Calculated properties

According to PBEsol, the HfFeGe (100) surface (space group No. 129) (9.6 Å slab) has a work function of 4.32 eV.

According to optB86b-vdW, the Sr2GeO4 (010) surface (space group No. 70) (13.0 Å slab) (remark: doubtful: it includes the strain energy of another functional's geometry) has a surface energy of 1.17 J/m2.

According to LDA, the neutral As self-interstitial (As_i) in half-Heusler LiZnAs (supercell size: 48 atoms) (remark: doubtful: the moment doesn't fit the electron count, so bands are partly filled on this k-mesh) has a net spin moment of the cell of 0.860 μB and a largest spin moment on one atom of 0.229 μB.

At the LDA level, a neutral missing Ru atom (v_Ru) (site 1 of 3) in Ti3Ta2NbRu6 (space group No. 107) (supercell size: 24 atoms) shows a density of states within about 0.4 eV of the Fermi level of 0.833 states/eV per atom.

According to PBEsol, Mn2RuZnN (space group P4/mmm) has a density of states within about 0.4 eV of the Fermi level of 0.673 states/eV per atom and a largest spin moment on one atom of 2.046 μB.

At the LDA level, a neutral missing Tl atom (v_Tl) in Na2LiTlCl6 (space group No. 146) (supercell size: 40 atoms) shows a net spin moment of the cell of 3 μB and a largest spin moment on one atom of 0.487 μB.

According to PBEsol, the Sr2PdIn2 (001) surface (space group No. 12) (11.0 Å slab) (remark: doubtful) has a density of states within about 0.2 eV of the Fermi level of 0.761 states/eV per atom.

According to r²SCAN+rVV10, Co3NiS8 (space group No. 12) has a mean distance from S to its 3 nearest neighbours of 2.234 Å.

According to HSE06, the (001) surface of Mg2YPd (space group Cmcm) (8.2 Å film) has a computed band gap of 0.00 eV.

At the TM level, a neutral missing Al atom (v_Al) in MgZr3Pt2PdAl2 (space group No. 8) (supercell size: 27 atoms) shows a density of states within about 0.4 eV of the Fermi level of 0.636 states/eV per atom.

According to LDA, neutral interstitial B (B_i) in Ba2CuN2 (space group No. 139) (supercell size: 25 atoms) has a density of states within about 0.4 eV of the Fermi level of 0.390 states/eV per atom.

According to HSE06, a neutral missing vanadium atom (Va_V) in VCr3 (space group No. 123) (supercell size: 32 atoms) has a density of states within about 0.4 eV of the Fermi level of 0.517 states/eV per atom.

According to HSE06, Mg3HfTi2N6 (space group No. 12) has a computed widest gap near the Fermi level of 1.524 eV and a computed gap between filled and empty levels of 1.524 eV.

According to LAK, the (110) surface of LiCl (space group F-43m) (11.5 Å film) (remark: doubtful: it includes the strain energy of another functional's geometry) has a surface energy of 0.32 J/m2.

At the r2SCAN level, BaSnGe (space group No. 13) shows a volume of 32.0 Å³/atom.

Experimentally, Sr2SnO4 (Cmce) has an optical gap of 4.6 eV (roughly, at an unstated temperature, by optical absorption). At the PBEsol+U level, Sr2SnO4 (space group P42/ncm) shows a computed widest gap near the Fermi level of 2.918 eV and a computed gap between filled and empty levels of 2.918 eV.

At the r²SCAN+D3(BJ)-ATM level, Rh substituting for Cu in CuInTe2 (space group I-42d) (1 in 8) (remark: doubtful) shows a substitution energy of 0.98 eV.

According to HISS, the HfCoSi (100) surface (space group No. 129) (5.5 Å slab) has a work function of 4.05 eV.

At the HSE06 level, the Co2NiAl4 (11-20) surface (space group No. 160) (4.1 Å slab) (remark: doubtful: it includes the strain energy of another functional's geometry) shows a surface energy of 1.56 J/m2.

At the PBEsol level, a neutral P vacancy (site 1 of 4) in GaAl4P4As (space group Cm) (30-atom cell, from the pure elements) shows a formation energy of 4.18 eV.

According to r2SCAN, ordered Ta0.5Nb0.5P2 (space group No. 2) has a formation energy of -0.76 eV/atom.

At the PBEsol level, the Zr4AuGe (101) surface (space group No. 124) (4.2 Å slab) shows a density of states within about 0.2 eV of the Fermi level of 1.160 states/eV per atom.

According to r2SCAN, a neutral missing Cd atom (v_Cd) (site 2 of 2) in Cd2HgS3 (space group No. 156) (supercell size: 24 atoms) (remark: doubtful: the moment doesn't fit the electron count, so bands are partly filled on this k-mesh) has a net spin moment of the cell of 1.442 μB and a largest spin moment on one atom of 0.206 μB.

At the OFR2 level, Ba2HfMoO6 (space group No. 225) shows a density of states within about 0.4 eV of the Fermi level of 0.460 states/eV per atom, a spin polarisation near the Fermi level of 18.57 % and a largest spin moment on one atom of 0.358 μB.

At the SG4 level, the ordered Cd0.5Hg0.5S (10-10) surface (space group No. 166) (7.1 Å slab) shows an ionization potential of 4.90 eV.

According to HSE06, the CsTlF2 (001) surface (space group No. 12) (16.2 Å slab) has a surface energy of 0.14 J/m2.

At the HSE06 level, a S-for-P substitution (S_P) in Ni2PO5 (space group No. 70) (1 out of 4) (remark: doubtful: the cell isn't fully relaxed) shows a substitution energy of 1.93 eV.

At the HSE06 level, the Fe5Co6Al (001) surface (space group No. 71) (6.0 Å slab) (remark: doubtful: it includes the strain energy of another functional's geometry) shows a surface energy of 2.74 J/m2.

Experimentally, NaMnCl3 (R-3) has a volume of 23.36 Å³/atom (diffraction). According to HSE06, NaMnCl3 (space group R-3) has a volume of 23.8 Å³/atom.

At the r2SCAN level, Ta substituting for V in VMo7 (space group P4/mmm) (1 in 4) shows a lattice constant a of 4.438 Å, a lattice constant c of 6.280 Å, a mean distance from the doped site to its 8 nearest neighbours of 2.745 Å and a change in volume per atom of 0.945 %.

According to r2SCAN, a P-for-N substitution (P_N) in Hf6NO (space group No. 163) (1 out of 4) has a lattice constant a of 5.589 Å, a lattice constant c of 10.49 Å, a mean distance from the doped site to its 6 nearest neighbours of 2.458 Å and a change in volume per atom of 2.926 %.

At the r2SCAN level, the SrCuBiS3 (010) surface (space group No. 11) (3.9 Å slab) shows an electron affinity of 2.86 eV.